{"compound": "Cl6GaLiRb2", "space_group": "P-3m1", "method": "r2SCAN+rVV10", "Cl 3p-band center vs. VBM (occupied states) [eV]": -1.39}
{"compound": "MnO9Sn2Sr3", "space_group": "P-3m1", "method": "HSE06 hybrid DFT", "calculated minimum direct band gap [eV]": 2.92, "calculated fundamental gap including spin–orbit effects [eV]": 2.57}
{"compound": "Al7CuLa2", "space_group": "P4mm", "method": "r2SCAN meta-GGA", "N_5d(EF) of La in states/(eV·La atom)": 0.38, "N_4f(EF) of La in states/(eV·La atom)": 0.10, "N_3d(EF) of Cu in states/(eV·Cu atom)": 0.045, "N_3p(EF) of Al in states/(eV·Al atom)": 0.16}
{"compound": "CaInSe2", "space_group": "P4/mmm", "method": "r2SCAN+rVV10", "remark": "metallic, and in good metals electrons carry most of the heat", "B/G ratio": 2.34, "longitudinal wave speed cL [km s⁻¹]": 4.17, "sound velocity vT (shear mode) [km s⁻¹]": 2.17, "average sound speed v_avg [km s⁻¹]": 2.43, "θ_Debye [K]": 246, "κph,min [W/(m·K)]": 0.55}
{"compound": "FeGe2O4", "space_group": "P4122", "method": "r2SCAN+U", "per-atom electron population of the occupied Fe(3d) states": 6.2, "Fe 3d-band center vs. VBM (occupied states) [eV]": -3.53, "per-atom electron population of the occupied Ge(4s) states": 1.2, "Ge 4s-band center vs. VBM (occupied states) [eV]": -6.58, "per-atom electron population of the occupied Ge(4p) states": 1.0, "Ge 4p-band center vs. VBM (occupied states) [eV]": -5.45}
{"compound": "La3Si2Zn4", "space_group": "C2/m", "method": "r2SCAN meta-GGA", "Im ε_inter at ħω = 3 eV": 11, "Im ε_inter at ħω = 5 eV": 9.5}
{"compound": "Ag2InAl", "space_group": "P4/mmm", "method": "r2SCAN meta-GGA", "per-atom electron population of the occupied Ag(4d) states": 9.8, "barycentre of the filled part of the Ag 4d band referenced to the Fermi energy [eV]": -5.50, "per-atom electron population of the occupied In(5s) states": 1.2, "barycentre of the filled part of the In 5s band referenced to the Fermi energy [eV]": -5.45, "per-atom electron population of the occupied In(5p) states": 2.2, "barycentre of the filled part of the In 5p band referenced to the Fermi energy [eV]": -3.61}
{"compound": "La3O4Br", "space_group": "Cmcm", "method": "r2SCAN meta-GGA", "convex hull distance ΔE_hull [meV/atom]": 0.0, "E_coh per atom [eV/atom]": 6.61, "density [g/cc]": 5.59}
{"compound": "C4H6LiN3O6", "space_group": "P-1", "method": "r2SCAN+rVV10", "formation energy from the elements [eV/atom]": -0.8}
{"compound": "Al7Ga2W2", "space_group": "C2/m", "method": "r2SCAN meta-GGA", "per-atom electron population of the occupied Al(3p) states": 2.0, "barycentre of the filled part of the Al 3p band referenced to the Fermi energy [eV]": -4.41}
{"compound": "Br4Ge19P4", "space_group": "P-43n", "method": "r2SCAN meta-GGA", "energy separation ΔE to the next valence band [eV]": 0.00}
{"compound": "Ba4Mg3In2", "space_group": "C2/m", "method": "r2SCAN meta-GGA", "net spin moment [Bohr magnetons per atom]": 0.1}
{"compound": "GaGe4Pd3Y2", "space_group": "P-4m2", "method": "r2SCAN meta-GGA", "perceptual lightness L*": 76, "a* (CIELAB colour)": 2, "b*": -1, "CIELAB chroma": 3}
{"compound": "C6H4Cl2MnN2", "space_group": "P21/c", "method": "r2SCAN+rVV10", "per-atom electron population of the occupied H(1s) states": 0.7, "H 1s-band center vs. VBM (occupied states) [eV]": -6.58, "per-atom electron population of the occupied Cl(3p) states": 5.6, "Cl 3p-band center vs. VBM (occupied states) [eV]": -2.99}
{"compound": "Al2Co2Fe2IrNi", "space_group": "P-4m2", "method": "r2SCAN meta-GGA", "Im ε_inter at ħω = 0.5 eV": 51, "Im ε_inter at ħω = 0.75 eV": 26, "Im ε_inter at ħω = 1 eV": 15, "Im ε_inter at ħω = 1.25 eV": 11, "Im ε_inter at ħω = 1.5 eV": 12, "Im ε_inter at ħω = 2 eV": 24}
{"compound": "Ag2TiZr2", "space_group": "Cmmm", "method": "r2SCAN meta-GGA", "N_4d(EF) of Zr in states/(eV·Zr atom)": 0.84, "N_3d(EF) of Ti in states/(eV·Ti atom)": 0.48, "N_4d(EF) of Ag in states/(eV·Ag atom)": 0.021}
{"compound": "Cu2In2PdPtZr2", "space_group": "P-4m2", "method": "r2SCAN meta-GGA", "per-atom electron population of the occupied Zr(4d) states": 3.1, "barycentre of the filled part of the Zr 4d band referenced to the Fermi energy [eV]": -2.50, "per-atom electron population of the occupied Pd(4d) states": 9.2, "barycentre of the filled part of the Pd 4d band referenced to the Fermi energy [eV]": -3.56, "per-atom electron population of the occupied Pt(5d) states": 8.9, "barycentre of the filled part of the Pt 5d band referenced to the Fermi energy [eV]": -3.73}
{"compound": "Al2FeTi2", "space_group": "I41/amd", "method": "r2SCAN meta-GGA", "plasma frequency [eV]": 1.47, "root-mean-square Fermi velocity [×10⁵ m/s]": 2.54, "resistivity–mean free path product (ρλ) [×10⁻¹⁶ Ω m²]": 60.4, "minimum plasma energy ħω_p [eV]": 0.93, "largest principal plasma frequency [eV]": 1.68, "ρλ along the most favorable axis [×10⁻¹⁶ Ω m²]": 48.2}
{"compound": "Cr3Pd12Zn", "space_group": "P4/mmm", "method": "r2SCAN meta-GGA", "formation energy from the elements [eV/atom]": -0.2}
{"compound": "Cd4SSe2Te", "space_group": "I-42m", "method": "r2SCAN+rVV10 shifted to the HSE06 gap", "refractive index at 589 nm (E ⊥ c)": 2.74, "refractive index along the c axis at 589 nm": 2.73}
{"compound": "Al4IrPdSc2", "space_group": "Amm2", "system": "iridium-193 Mössbauer spectra", "method": "r2SCAN meta-GGA", "Ir IS vs. Ir metal [mm/s]": 1.10}
{"compound": "Li4O6PbTi", "space_group": "C2", "method": "r2SCAN meta-GGA", "hole effective mass mh* at 5° from [001] [m0]": 1.8, "mh* along b [m0]": 2.0, "mh* (5° from a*) [m0]": 2.9}
{"compound": "Ag2HgGeTe2S2", "space_group": "C2", "method": "r2SCAN+rVV10", "shear modulus [GPa]": 13.6, "Young's modulus E [GPa]": 36.8, "transverse contraction ratio": 0.35, "density [g/cc]": 6.34, "modulus of hydrostatic compression [GPa]": 41.5, "universal elastic anisotropy index": 0.96}
{"compound": "Co2Mn", "space_group": "Cmcm", "method": "r2SCAN meta-GGA", "V/N [Å³/atom]": 12}
{"compound": "Rb6CeCl8", "space_group": "Fm-3m", "method": "r2SCAN+U", "net spin moment [Bohr magnetons per atom]": 0.1}
{"compound": "Hf4MnPd", "space_group": "P4/mmm", "method": "r2SCAN meta-GGA", "average QTAIM charge of Hf [e]": 0.66, "average QTAIM charge of Mn [e]": -0.76, "average QTAIM charge of Pd [e]": -1.50}
{"compound": "Ag2C2O6Tl", "space_group": "P-1", "method": "r2SCAN meta-GGA", "NN C–O separation [Å]": 1.27, "NN Ag–O separation [Å]": 2.14, "NN Tl–O separation [Å]": 2.78}
{"compound": "barium indium oxide", "space_group": "P4/mmm", "method": "r2SCAN meta-GGA", "calculated minimum direct band gap [eV]": 1.37, "expt.": "Ba2In2O5 (Ima2): optical gap 2.94 eV (at an unstated temperature, by diffuse reflectance spectroscopy, on a polycrystal)"}
{"compound": "double perovskite MgO6OsSr2", "method": "r2SCAN meta-GGA", "per-atom electron population of the occupied Os(5d) states": 5.0, "barycentre of the filled part of the Os 5d band referenced to the Fermi energy [eV]": -5.59, "per-atom electron population of the occupied O(2p) states": 5.1, "barycentre of the filled part of the O 2p band referenced to the Fermi energy [eV]": -3.70}
{"compound": "AuMoZr6", "space_group": "I4/mmm", "method": "r2SCAN meta-GGA", "density of states at the Fermi energy including spin-orbit interaction [per eV per atom]": 0.95}
{"compound": "AgCl5CuNa2", "space_group": "Cmc21", "method": "r2SCAN+U", "Ag atomic magnetic moment μ(Ag) [Bohr magnetons]": 0.18, "Cu atomic magnetic moment μ(Cu) [Bohr magnetons]": 0.39}
{"compound": "GaPZr2", "space_group": "P21/m", "method": "r2SCAN meta-GGA", "bare intraband plasma frequency ħω_p [eV]": 3.36, "minimum unscreened plasma energy over polarizations [eV]": 2.99, "energy of the lowest-lying plasmon [eV]": 17.74, "solar energy absorption of an opaque layer [%]": 45, "visible light transmittance of a 10 nm film [%]": 25, "hyperbolic spectral bandwidth Δ(ħω) [eV]": 0.00}